Simulation summary

When santarosaite (copper metaborate) is calculated with PBE+D3, the static permittivity is 8. Measurements on CuB2O4 (I-42d) find a static permittivity of 5.3 (tetragonal, ceramic, 293 K, terahertz time domain spectroscopy).

We ran DFT-PBE on chrome carbide in Pnma and found that its volume is 9 Å³ per atom. As measured, Cr3C2 (Pnma) has a volume of 8.98 Å³/atom (diffraction).

When barite-type barium chromate is calculated with DFT-PBE, the energy of formation is -2.4 eV per atom. When BaCrO4 (Pnma) is measured, the formation enthalpy is -1446 kJ/mol.

We ran HSE06+D3 on lithium metagermanate in Cmc2₁ and found that its electronic permittivity is 2.79.

We ran r²SCAN+U on nickel oxide in Fm3̄m and found that its elastic constant C33 is 395 GPa, its elastic constant C44 is 92.1 GPa and its elastic constant C66 is 92.1 GPa. Experimentally, NiO (Fm-3m) has a C44 of 105 GPa (298 K, ultrasonic).

When cobalt triantimonide in Im3̄ is calculated with HSEsol, the volume is 22 Å³ per atom. In the lab, it shows a volume of 23.69 Å³/atom (diffraction).

When RbPSe6 in Pca21 is calculated with r²SCAN0, the calculated band gap is 3.6 eV.

When alpha-copper indium diselenide is calculated with DFT (LDA), the elastic constant C33 is 89.4 GPa, the elastic constant C44 is 34.8 GPa and the elastic constant C66 is 34.5 GPa.

When sylvanite (AgAuTe₄) is calculated with vdW-DF-cx, the bulk modulus is 41 GPa. Measurements on it find a bulk modulus of 41.1 GPa (low-pressure monoclinic P2/c, single crystal, 300 K, high-pressure XRD).

When rock-salt lithium chloride (at the r²SCAN equilibrium geometry) is calculated with r²SCANh, the calculated least direct gap is 7.99 eV. Measurements on it find a band gap of 9.4 eV.

When cubic lead fluoride is calculated with HSEsol, the volume is 17 Å³ per atom. Experimentally, it has a volume of 17.38 Å³/atom (diffraction).

When wurtzite ZnS in P63mc is calculated with r²SCAN+D4, the bulk modulus is 80 GPa. When it is measured, the bulk modulus is 76 GPa (single crystal).